{"compound": "antifluorite Mg₂Si", "system": "under uniaxial strain of -1.5% in the [001] direction", "measured": "unstrained Mg2Si (Fm-3m): shear modulus 47.6 GPa (Voigt average from measured stiffnesses), Poisson's ratio 0.18; unstrained Mg2Si (antifluorite, Fm-3m): Young's modulus 120 GPa", "method": "DFT-PBEsol", "modulus of rigidity (Hill average) [GPa]": 45.19, "Young's modulus (Voigt–Reuss–Hill average) [GPa]": 107.7, "energy relative to the unstrained structure [meV atom⁻¹]": 1.664, "uniaxial stress σ (positive in tension) [GPa]": -1.689, "Poisson's ratio (Hill)": 0.191, "longitudinal sound velocity vl (polycrystalline) [km s⁻¹]": 7.629}
{"compound": "AlSb (aluminum antimonide)", "measured": "shear modulus 31.1 GPa (zincblende, isotropic polycrystal average), Young's modulus 79.4 GPa (zincblende, isotropic polycrystal average), C11 87.69 GPa (zinc blende, 300 K), C12 44.2 GPa (ZnS type, single crystal, adiabatic), C44 41.6 GPa (cubic ZnS structure), Poisson's ratio 0.33 (zincblende)", "method": "DFT-PBE", "modulus of rigidity (Hill average) [GPa]": 28.83, "Young's modulus (Voigt–Reuss–Hill average) [GPa]": 72.45, "elastic stiffness coefficient c11 [GPa]": 76.73, "elastic stiffness coefficient c12 [GPa]": 36.03, "elastic stiffness coefficient c44 [GPa]": 36.41, "Poisson's ratio (Hill)": 0.257}
{"compound": "antifluorite K₂S", "method": "PET-OMAD-S (machine-learned potential)", "modulus of rigidity (Hill average) [GPa]": 10.64, "Young's modulus (Voigt–Reuss–Hill average) [GPa]": 26.96, "elastic stiffness coefficient c11 [GPa]": 35.66, "elastic stiffness coefficient c12 [GPa]": 11.15, "elastic stiffness coefficient c44 [GPa]": 9.68, "Poisson's ratio (Hill)": 0.267}
{"compound": "zinc-blende AlP", "space_group": "F-43m", "system": "+1.2% shear strain between [110] and [001]", "method": "DFT-PBEsol", "modulus of rigidity (Hill average) [GPa]": 46.04, "Young's modulus (Voigt–Reuss–Hill average) [GPa]": 117.4, "energy relative to the unstrained structure [meV atom⁻¹]": 0.553, "tangential stress [GPa]": 0.721, "Poisson's ratio (Hill)": 0.274}
{"compound": "B₂NP", "space_group": "P4̄m2", "method": "PET-OMAD-S (machine-learned potential)", "modulus of rigidity (Hill average) [GPa]": 187.8, "Young's modulus (Voigt–Reuss–Hill average) [GPa]": 440.0, "elastic stiffness coefficient c11 [GPa]": 438.7, "elastic stiffness coefficient c12 [GPa]": 61.13, "elastic stiffness coefficient c13 [GPa]": 134.2, "elastic stiffness coefficient c33 [GPa]": 491.1}
{"compound": "Nb₃ZrN₄ (niobium zirconium nitride)", "space_group": "P6̄m2", "method": "SevenNet-0 (machine-learned potential)", "modulus of rigidity (Hill average) [GPa]": 96.31, "Young's modulus (Voigt–Reuss–Hill average) [GPa]": 261.5, "elastic stiffness coefficient c11 [GPa]": 389.0, "elastic stiffness coefficient c12 [GPa]": 248.6, "elastic stiffness coefficient c13 [GPa]": 250.2, "elastic stiffness coefficient c33 [GPa]": 490.2}
{"compound": "intermetallic LiIr", "space_group": "P6̄m2", "method": "PET-OMAD-S (machine-learned potential)", "modulus of rigidity (Hill average) [GPa]": 62.79, "Young's modulus (Voigt–Reuss–Hill average) [GPa]": 165.1, "elastic stiffness coefficient c11 [GPa]": 379.4, "elastic stiffness coefficient c12 [GPa]": 203.3, "elastic stiffness coefficient c13 [GPa]": 26.45, "elastic stiffness coefficient c33 [GPa]": 205.7}
{"compound": "SrPd", "space_group": "Cmcm", "method": "PET-OMAD-S (machine-learned potential)", "modulus of rigidity (Hill average) [GPa]": 19.87, "Young's modulus (Voigt–Reuss–Hill average) [GPa]": 51.43, "Poisson's ratio (Hill)": 0.294, "longitudinal sound velocity vl (polycrystalline) [km s⁻¹]": 3.329, "transverse elastic wave velocity in the polycrystal [km s⁻¹]": 1.797, "elastic-constant Debye temperature TD [K]": 201.1}
{"compound": "TiMoC (titanium molybdenum carbide)", "space_group": "P3m1", "method": "PET-OMat-S (machine-learned potential)", "remark": "doubtful: the cell is unstable against strain in DFT", "modulus of rigidity (Hill average) [GPa]": 84.04, "Young's modulus (Voigt–Reuss–Hill average) [GPa]": 222.8, "elastic stiffness coefficient c11 [GPa]": 393.4, "elastic stiffness coefficient c12 [GPa]": 131.2, "elastic stiffness coefficient c13 [GPa]": 125.1, "elastic stiffness coefficient c33 [GPa]": 371.3}
{"compound": "ZrGeO4", "space_group": "I41/a", "method": "DFT-PBEsol", "modulus of rigidity (Hill average) [GPa]": 92.11, "Young's modulus (Voigt–Reuss–Hill average) [GPa]": 243.0, "elastic stiffness coefficient c11 [GPa]": 407.0, "elastic stiffness coefficient c12 [GPa]": 174.6, "elastic stiffness coefficient c13 [GPa]": 136.8}
{"compound": "antifluorite Mg₂Ge", "measured": "shear modulus 46.8 GPa (Voigt average from measured stiffnesses), C11 118 GPa (single crystal, 298 K, adiabatic), C12 23 GPa (sound velocities), C44 46.5 GPa (sound velocities)", "method": "PET-OMAD-S (machine-learned potential)", "modulus of rigidity (Hill average) [GPa]": 35.30, "Young's modulus (Voigt–Reuss–Hill average) [GPa]": 85.25, "elastic stiffness coefficient c11 [GPa]": 95.55, "elastic stiffness coefficient c12 [GPa]": 25.04, "elastic stiffness coefficient c44 [GPa]": 35.34, "Poisson's ratio (Hill)": 0.207}
{"compound": "GaBP₂", "space_group": "P3m1", "method": "MACE-MPA-0+D3(BJ) (machine-learned potential)", "modulus of rigidity (Hill average) [GPa]": 48.22, "Young's modulus (Voigt–Reuss–Hill average) [GPa]": 125.8, "elastic stiffness coefficient c11 [GPa]": 140.4, "elastic stiffness coefficient c12 [GPa]": 63.05, "elastic stiffness coefficient c13 [GPa]": 82.57, "elastic stiffness coefficient c33 [GPa]": 294.3}
{"compound": "GaAl₂BN₄", "space_group": "I4̄2m", "method": "PET-MAD-S 1.6+D3(BJ) (machine-learned potential)", "modulus of rigidity (Hill average) [GPa]": 151.6, "Young's modulus (Voigt–Reuss–Hill average) [GPa]": 372.2, "elastic stiffness coefficient c11 [GPa]": 355.6, "elastic stiffness coefficient c12 [GPa]": 159.7, "elastic stiffness coefficient c13 [GPa]": 167.3, "elastic stiffness coefficient c33 [GPa]": 350.2}
{"compound": "anatase TiO2", "space_group": "I41/amd", "measured": "TiO2 (phase not stated): Young's modulus 276 GPa; TiO2 (rutile, P42/mnm): shear modulus 115 GPa (isotropic average)", "method": "DFT-PBEsol", "modulus of rigidity (Hill average) [GPa]": 57.14, "Young's modulus (Voigt–Reuss–Hill average) [GPa]": 155.8, "elastic stiffness coefficient c11 [GPa]": 358.2, "elastic stiffness coefficient c12 [GPa]": 153.9, "elastic stiffness coefficient c13 [GPa]": 148.9}
{"compound": "Li2O", "space_group": "Fm-3m", "system": "at 5 GPa", "measured": "Li2O (Fm-3m) at ambient pressure: Young's modulus 140 GPa (ceramic), C11 216 GPa, C12 21.5 GPa (300 K, inelastic neutron scattering), C44 59 GPa (300 K, inelastic neutron scattering)", "method": "DFT-PBEsol", "modulus of rigidity (Hill average) [GPa]": 81.03, "Young's modulus (Voigt–Reuss–Hill average) [GPa]": 192.8, "elastic stiffness coefficient c11 [GPa]": 234.7, "elastic stiffness coefficient c12 [GPa]": 37.82, "elastic stiffness coefficient c44 [GPa]": 71.11}
{"compound": "1T-SnS₂", "system": "-1% isotropic strain within the (0001) plane", "method": "PBE+D3(BJ)", "modulus of rigidity (Hill average) [GPa]": 23.42, "Young's modulus (Voigt–Reuss–Hill average) [GPa]": 58.19, "elastic stiffness coefficient c11 [GPa]": 134.4, "elastic stiffness coefficient c12 [GPa]": 35.90, "elastic stiffness coefficient c13 [GPa]": 13.89}
{"compound": "zinc-blende ZnS", "measured": "shear modulus 33 GPa (cubic, polycrystal, 293 K), Young's modulus 74.5 GPa (zinc blende), C11 102 GPa (cubic), C12 62.7 GPa (zinc blende), C44 45.1 GPa (cubic, single crystal, 302 K), Poisson's ratio 0.29 (sphalerite, CVD material)", "method": "DFT-PBEsol", "modulus of rigidity (Hill average) [GPa]": 34.57, "Young's modulus (Voigt–Reuss–Hill average) [GPa]": 90.62, "elastic stiffness coefficient c11 [GPa]": 107.6, "elastic stiffness coefficient c12 [GPa]": 65.78, "elastic stiffness coefficient c44 [GPa]": 48.40, "Poisson's ratio (Hill)": 0.311}
{"compound": "Be₄Te₃S", "space_group": "P4̄3m", "method": "PET-OMAD-S (machine-learned potential)", "modulus of rigidity (Hill average) [GPa]": 41.70, "Young's modulus (Voigt–Reuss–Hill average) [GPa]": 102.6, "ω_max(Γ) of the simulation cell [cm^-1]": 558.5, "mixing energy relative to BeTe and BeS in the F4̄3m structure [meV atom⁻¹]": 68.64, "Poisson's ratio (Hill)": 0.230, "longitudinal sound velocity vl (polycrystalline) [km s⁻¹]": 5.037}
{"compound": "Al₂NP", "space_group": "P4̄m2", "method": "PET-OMAD-S (machine-learned potential)", "modulus of rigidity (Hill average) [GPa]": 66.13, "Young's modulus (Voigt–Reuss–Hill average) [GPa]": 168.2, "elastic stiffness coefficient c11 [GPa]": 231.2, "elastic stiffness coefficient c12 [GPa]": 44.17, "elastic stiffness coefficient c13 [GPa]": 94.77, "elastic stiffness coefficient c33 [GPa]": 176.2}
{"compound": "cubic Ca₂Si", "method": "DFT-PBE", "modulus of rigidity (Hill average) [GPa]": 24.76, "Young's modulus (Voigt–Reuss–Hill average) [GPa]": 60.74, "elastic stiffness coefficient c11 [GPa]": 83.05, "elastic stiffness coefficient c12 [GPa]": 14.01, "elastic stiffness coefficient c44 [GPa]": 19.78}
{"compound": "half-Heusler LiCdN", "space_group": "F4̄3m", "method": "DFT-PBEsol", "modulus of rigidity (Hill average) [GPa]": 30.49, "Young's modulus (Voigt–Reuss–Hill average) [GPa]": 82.89, "elastic stiffness coefficient c11 [GPa]": 200.3, "elastic stiffness coefficient c12 [GPa]": 47.17, "elastic stiffness coefficient c44 [GPa]": 14.60, "Poisson's ratio (Hill)": 0.359}
{"compound": "AlAs (aluminum arsenide)", "system": "+0.75% isotropic strain within the (110) plane", "measured": "unstrained AlAs (F-43m): shear modulus 44 GPa, Young's modulus 116 GPa, Poisson's ratio 0.27", "method": "DFT-PBEsol", "modulus of rigidity (Hill average) [GPa]": 39.45, "Young's modulus (Voigt–Reuss–Hill average) [GPa]": 99.44, "energy relative to the unstrained structure [meV atom⁻¹]": 1.155, "mean in-plane stress (negative in compression) [GPa]": 1.097, "Poisson's ratio (Hill)": 0.260}
{"compound": "CaAlSiH", "space_group": "P3m1", "method": "DFT-PBEsol", "modulus of rigidity (Hill average) [GPa]": 41.18, "Young's modulus (Voigt–Reuss–Hill average) [GPa]": 99.40, "elastic stiffness coefficient c11 [GPa]": 157.7, "elastic stiffness coefficient c12 [GPa]": 52.04, "elastic stiffness coefficient c13 [GPa]": 27.93, "elastic stiffness coefficient c33 [GPa]": 54.95}
{"compound": "intermetallic TiRuAgGa", "space_group": "I4̄m2", "method": "PET-MAD-S 1.6 (machine-learned potential)", "modulus of rigidity (Hill average) [GPa]": 46.34, "Young's modulus (Voigt–Reuss–Hill average) [GPa]": 126.9, "elastic stiffness coefficient c11 [GPa]": 203.7, "elastic stiffness coefficient c12 [GPa]": 173.6, "elastic stiffness coefficient c13 [GPa]": 125.3, "elastic stiffness coefficient c33 [GPa]": 210.9}